DFT results

| compound | space group | case | measured | method | result |
|---|---|---|---|---|---|
| La<sub>4</sub>AgHgCu<sub>2</sub>Sb<sub>8</sub> | I-42m | -3% uniaxial strain along [001] | - | PBE | cell length a 6.345 Å; unit-cell parameter c 20.69 Å; crystal density 7.837 g cm⁻³; mean distance to the closest neighbouring atom 3.030 Å; shortest Cu–neighbor distance in the first coordination shell 2.843 Å; longest center-to-vertex distance in the Cu coordination polyhedron 3.477 Å |
| C49-TiSi<sub>2</sub> | - | - | TiSi2 (Fddd): volume 14.14 Å³/atom (diffraction) | PET-MAD-S 1.6 (machine-learned potential) | V/N 14 Å3/atom |
| WMoS2Se2 | Pm | -1.5% biaxial strain in the (001) plane | - | PBE+D3(BJ) | longest center-to-vertex distance in the Mo coordination polyhedron 2.522 Å; strain perpendicular to the (001) plane 0.571 % |
| MgCdSe<sub>2</sub> | P3m1 | - | - | PBEsol | theoretical energy gap 1.3 eV |
| Rb3NaLi4S4 | P-43m | - | - | PET-OMAD-S+D3(BJ) (machine-learned potential) | V/N 25 Å3/atom |
| cubic perovskite YAlO<sub>3</sub> | - | at 20 GPa | - | GW (G0W0@PBE) | theoretical smallest valence-to-conduction band gap at the same k-point 5.460 eV |
| Cs<sub>4</sub>SnS<sub>4</sub> | P-43m | +2.4% biaxial strain in the (001) plane | - | PBEsol | elastic strain energy 3.242 meV/atom; ⟨σ<sub>∥</sub>⟩ (tension positive) 0.576 GPa |
| WNbAl<sub>6</sub> | C2/m | - | - | PET-OMat-S (machine-learned potential) | incompressibility 133 GPa |